DFT results

Compound, Space group, Case, Functional, Remark, Static εr, measured
ZnF2, Fm-3m, -, PBE, doubtful, 15.4, -
GaPO4, I-4, -, PBE, -, 4.8, "GaPO4 (alpha-quartz type, P3121): static permittivity = 6.1 (single crystal, in the basal plane, 298 K, unclamped, at 1 kHz)"
Li3As, Fm-3m, -, PBE, -, 22.2, -
ZnSnO3, R3c, -, r²SCAN, -, 15.8, -
wurtzite AlN, P63mc, -, PBE, -, 8.7, static permittivity = 8.5 (2H)
InGaAlP3, P3m1, +1% biaxial strain in the (0001) plane, PBEsol, doubtful, 12.7, -
Li3N, P6/mmm, -, r²SCAN, -, 9.9, "static permittivity = 10.5 (in the basal plane, infrared reflectivity)"
BeZnO2, P3m1, "-1.5% uniaxial strain along [1-100], other dimensions held", PBE, -, 9.9, -